DFT results

Q: What does PET-OMAD-S (machine-learned potential) give for NbAs (space group I4_1md)?
A: The average volume per atom is 17.2 Å³/atom.
In the lab, it shows a volume of 17.39 Å³/atom (diffraction).

Q: What does r²SCAN+D3(BJ) give for GeGa2Te4 (space group R-3m) (on the lattice of GeSc2Te4)?
A: The average distance from each atom to its closest neighbor is 2.747 Å and the average nearest-neighbor distance at the 3-coordinate Ga site is 2.690 Å.

Q: What does LDA give for In2PAs (space group R3m)?
A: The heat of formation is -0.20 eV per atom.

Task: estimate the LDA result for Ce3Ga (space group Pm-3m) (at 1.5 GPa).
Answer: lowest zone-center optical phonon frequency (negative if imaginary) 41.81 cm^-1

Task: estimate the LDA result for ZrVSi2 (space group Pmmm).
Answer: heat of formation -0.40 eV per atom

Task: estimate the PBE result for MnFe3Ni12 (space group P4/mmm) (+1.6% biaxial strain in the (001) plane).
Answer: magnetic moment 1.21 μB per atom

Task: estimate the PBEsol result for a sheet of CPH6F.
Answer: hole effective mass (harmonic mean over directions) 3.073 mₑ

Q: What does PBE give for CSi7 (space group P-4m2)?
A: The average volume per atom is 17.6 Å³/atom.

Q: What does PBEsol give for fluorite-type PtAl2 (space group Fm-3m)?
A: The lowest zone-center optical phonon frequency (negative if imaginary) is 238.6 cm^-1.

Task: estimate the PBE+D3(BJ) result for VW2NbS8 (space group Pmm2).
Answer: lattice parameter a 3.189 Å, lattice constant b 11.94 Å, unit cell dimension c 5.520 Å, crystal density 6.066 g/cm³, average distance from each atom to its closest neighbor 2.393 Å and shortest bond length from S to its first coordination sphere 2.363 Å

Task: estimate the PET-OMat-S (machine-learned potential) result for TaMoCo4Ni2 (space group Amm2).
Answer: lowest zone-center optical phonon frequency (negative if imaginary) 108.9 cm^-1

Task: estimate the PBE result for tetragonal WO3 (space group P4/nmm).
Answer: calculated band-gap energy 0.60 eV
In the lab, WO3 (P21/c) shows a band gap of 2.8 eV (approximate).

Q: What does SevenNet-0 (machine-learned potential) give for MoFeB (space group Fmmm) (+2% biaxial strain in the (001) plane)?
A: The strain energy is 7.599 meV per atom and the direction-averaged in-plane stress σip (positive for tension) is 5.382 GPa.

Q: What does LDA give for SnWS4 (space group P2/m) (on the lattice of SnWSe4) (remark: doubtful)?
A: The electronic density of states near the Fermi level (within about 0.2 eV) is 0.212 states/eV per atom.

Q: What does vdW-DF2 give for antifluorite Mg2Si (remark: without LO-TO splitting)?
A: The highest-frequency Γ mode without LO–TO splitting is 270 cm^-1.
In the lab, it shows a highest zone-centre phonon of 267 cm⁻¹ (at 300 K).

Task: estimate the optB86b-vdW result for Co4AgCu3 (space group I4/mmm) (+2.4% uniaxial strain along [001], other dimensions held).
Answer: electronic density of states near the Fermi level (within about 0.2 eV) 1.054 states/eV per atom, spin polarization near the Fermi level -71.57 % and maximum local spin moment 1.726 μ_B